{"compound": "Y2O2Se", "space_group": "I4/mmm", "method": "HSE06", "volume [Å³ per atom]": 17.6}
{"compound": "NaInSi2O6", "space_group": "C2/c", "system": "(001) surface, 10.3 Å film", "method": "HISS", "calculated band gap [eV]": 3.89}
{"compound": "Zn4S2SeTe", "space_group": "P-4m2", "system": "O replacing S (OS), 1 in every 8 substituted", "method": "r²SCAN+D4", "calculated widest gap near the Fermi level [eV]": 0.942, "calculated gap between filled and empty levels [eV]": 0.942}
{"compound": "ZrPtGa2", "space_group": "Pnma", "method": "PBEsol", "calculated band gap [eV]": 0.00}
{"compound": "Cu3AsS4", "space_group": "Pmn21", "system": "Au replacing As (AuAs), 1 in every 4 substituted", "method": "HSE06", "calculated widest gap near the Fermi level [eV]": 0.208, "calculated gap between filled and empty levels [eV]": 0.000, "lab value": "undoped Cu3AsS4 (Pmn21): band gap 1.24 eV"}
{"compound": "copper tantalum oxide (CuTa2O6)", "space_group": "Imm2", "system": "(100) face, 11.3 Å thick", "method": "r²SCAN+D3(BJ)-ATM", "remark": "doubtful: it includes the strain energy of another functional's geometry", "surface energy [J/m²]": 1.26}
{"compound": "SrNi2Si2N", "space_group": "I4/mmm", "system": "Ba replacing Sr (BaSr), 1 in every 5 substituted", "method": "HSE06", "substitution energy [eV]": 0.48}
{"compound": "WMo4Rh5", "space_group": "P4/mmm", "method": "PET-OMAD-S (machine-learned potential)", "bulk modulus [GPa]": 265}
{"compound": "francium lutetium sulfide (FrLuS2)", "space_group": "R-3m", "method": "HSE06", "calculated smallest direct gap [eV]": 3.319}
{"compound": "Sc3AsS2", "space_group": "Immm", "system": "neutral S interstitial (S_i), 30-atom supercell, elemental reference states", "method": "r²SCAN+rVV10", "formation energy [eV]": 2.49}
{"compound": "MgCu2SiSe4 (100) surface", "space_group": "I-42m", "system": "8.5 Å thick", "method": "GAM", "remark": "doubtful: the cells may differ in a second way, such as a distortion that only some of them made, so their differences needn't come from the stated change", "ionization energy [eV]": 5.25}
{"compound": "titanium tin selenide (TiSn4Se10)", "system": "ultrathin sheet", "method": "r²SCAN+rVV10", "electron affinity [eV]": 5.72}
{"compound": "PbMgAsO4Cl", "space_group": "C2/c", "method": "r2SCAN", "formation energy [eV per atom]": -1.72}
{"compound": "intermetallic ScW (110) surface", "space_group": "P4/nmm", "system": "9.1 Å thick", "method": "MACE-MPA-0 (machine-learned potential)", "surface energy [J/m²]": 1.69}
{"compound": "MoO2", "space_group": "Fm-3m", "system": "(311) surface, 8.9 Å film", "method": "r2SCAN", "electron affinity [eV]": 4.06}
{"compound": "intermetallic IrAl3", "space_group": "P63/mmc", "system": "Hg replacing Al (HgAl) (3-fold site), dopant: Hg, 16.7%", "method": "LDA", "density of states within about 0.4 eV of the Fermi level [states/eV per atom]": 0.224}
{"compound": "La4Ga2Al", "space_group": "R-3m", "system": "Cu substituting for Ga, 1 in 8", "method": "r2SCAN", "lattice constant a [Å]": 5.268, "lattice constant c [Å]": 25.59, "mean distance from the doped site to its 11 nearest neighbours [Å]": 3.277, "change in volume per atom [%]": -1.127}
{"compound": "magnesium yttrium copper silicide (Mg3Y3CuSi2)", "space_group": "P-62m", "method": "PBEsol", "remark": "without LO-TO splitting", "highest zone-center phonon [cm⁻¹]": 303}
{"compound": "lead mercury selenide (Pb5HgSe6)", "space_group": "C2/m", "method": "PET-MAD-S 1.6 (machine-learned potential)", "highest zone-centre vibration of the computed cell [cm⁻¹]": 141.6}
{"compound": "lithium niobium oxide (Li2NbO3)", "space_group": "C2/m", "system": "Sb replacing Nb (SbNb), 1 in every 6 substituted", "method": "r2SCAN", "substitution energy [eV]": 5.00}
{"compound": "Cr2SbTe6 (11-20) surface", "space_group": "P-31m", "system": "14.0 Å thick", "method": "PBEsol", "remark": "not the ground state", "work function [eV]": 4.84}
{"compound": "manganese antimonide (MnSb2)", "space_group": "Pa-3", "system": "(111) face, 3.7 Å thick", "method": "r2SCAN", "density of states within about 0.4 eV of the Fermi level [states/eV per atom]": 0.446, "spin polarisation near the Fermi level [%]": -28.44, "largest spin moment on one atom [μB]": 3.839}
{"compound": "thallium zinc fluoride (Tl2ZnF4)", "space_group": "I4/mmm", "method": "PBEsol", "volume [Å³ per atom]": 16.6}
{"compound": "Al2PAs (100) surface", "space_group": "Pca21", "system": "6.8 Å thick", "method": "mTASK", "electron affinity [eV]": 3.04}